Calculations on NbMoRuIr₅ in Pmm2 with PBEsol yield a computed E_g of 0.00 eV. Calculations on Li₂MgI₄ in P1̄ with HSE06 yield a total-energy difference E − E(ordered Cmmm) of 29.98 meV atom⁻¹. Calculations on Mn₂Co₃Si in P6₃/mmc with PBEsol yield an E_form of -0.16 eV atom⁻¹. Calculations on Rb2PbF2I4 in I4/mmm (on the lattice of Cs2PbF2I4) with LDA (remark: doubtful) yield a directional harmonic mean hole mass ⟨1/m_h*⟩⁻¹ of 0.880 m0. Calculations on CaS₂C₂O₆Br₆ in R3̄ with rev-vdW-DF2 yield a V/N of 20.2 Å³ per atom. With r²SCAN+rVV10, we obtain for InB3P4 in P3m1 a V/N of 14.8 Å³ per atom. With rMS-RPBEl, we obtain for Mo₂CrRuN₄ in P3m1 a density of states N(E) averaged over approximately E_F ± 0.2 eV of 0.629 states/eV per atom. With r2SCAN, we obtain for W₂Ir₃Co₃ in P6̄m2 (remark: doubtful: it includes the strain energy of another functional's geometry) an E_form of -0.15 eV atom⁻¹. With rigid-ion Morse (force field), we obtain for distrontium silicate in I4/mmm a wavenumber of the lowest-lying optical phonon at the Brillouin zone centre (negative if imaginary) of 130.2 cm^-1. Calculations on ordered Ta₀.₅Nb₀.₅Au₃Zn₂ in P4/mmm (pressure: 15 GPa) with OFR2 yield a density of states N(E) averaged over approximately E_F ± 0.4 eV of 0.395 states/eV per atom. With PBEsol, we obtain for BaBi₂O₆ in P3̄1m (remark: doubtful) a directional harmonic mean hole mass ⟨1/m_h*⟩⁻¹ of 4.024 m0. With GLLB-SC, we obtain for HfMo₂S₈ in P3̄m1 an electron effective mass m* of 0.81 m0. Calculations on Sc₅PdGe₄ in P4/mmm with HSE06 yield an E_form of -0.71 eV atom⁻¹. With PBEsol, we obtain for TiNb₃P₄ in Pmm2 a Debye temperature from elastic wave velocities of 529.1 K. With LDA, we obtain for Hf₄NiPd₇Sn₄ in P4̄3m (remark: doubtful: it includes the strain energy of another functional's geometry) an E_form of -0.70 eV atom⁻¹. Calculations on ordered Hf₀.₂₅Zr₀.₇₅S₀.₇₅Se₁.₂₅ in Cm ([010], [100] shear strain component = +4.5%) with rev-vdW-DF2 yield a computed min. direct gap of 0.363 eV. Calculations on Hf₃SnSe₇Te in P3m1 (+2.4% (0001) biaxial strain) with LDA (remark: doubtful: the average over energy may be far from the value at the Fermi level itself, and can even change the other way) yield a density of states N(E) averaged over approximately E_F ± 0.4 eV of 0.167 states/eV per atom. With SevenNet-0 (machine-learned potential), we obtain for Pb₂CdSn₂S₅ in R3m a V/N of 25.2 Å³ per atom. Calculations on Ni3In2Se2 in R-3m (+1% biaxial strain in the (0001) plane) with PBEsol+DMFT yield a maximum long-time d-shell magnetic moment in the paramagnetic phase of 0.067 μ_B, a maximum equal-time d-shell moment of 0.982 μ_B and a quasiparticle mass renormalisation of 1.310. Calculations on Li2BaCrO4 in I-42m (spins parallel) with HSE06 yield a net magnetic moment μ of 0.25 μB/atom. With r2SCAN, we obtain for BiInCl₆ in R3̄ a polycrystalline shear modulus in the Voigt-Reuss-Hill approximation of 15.60 GPa, a modulus of elasticity (Hill average) of 38.88 GPa, a second-order elastic constant C11 of 42.38 GPa, a second-order elastic constant C12 of 10.41 GPa and a second-order elastic constant C13 of 19.80 GPa. As measured, Al (Fm-3m) has a volume of 16.60 Å³/atom (diffraction). With SevenNet-l3i5 (machine-learned potential), we obtain for hcp Al in P63/mmc a V/N of 16.5 Å³ per atom. Calculations on a two-dimensional crystal of ordered TiS₀.₅Se₁.₅ with LDA yield a density of states N(E) averaged over approximately E_F ± 0.2 eV of 0.281 states/eV per atom. With PBEsol+SOC, we obtain for MgTaOs₂ in P4/mmm a Debye temperature from elastic wave velocities of 349.0 K.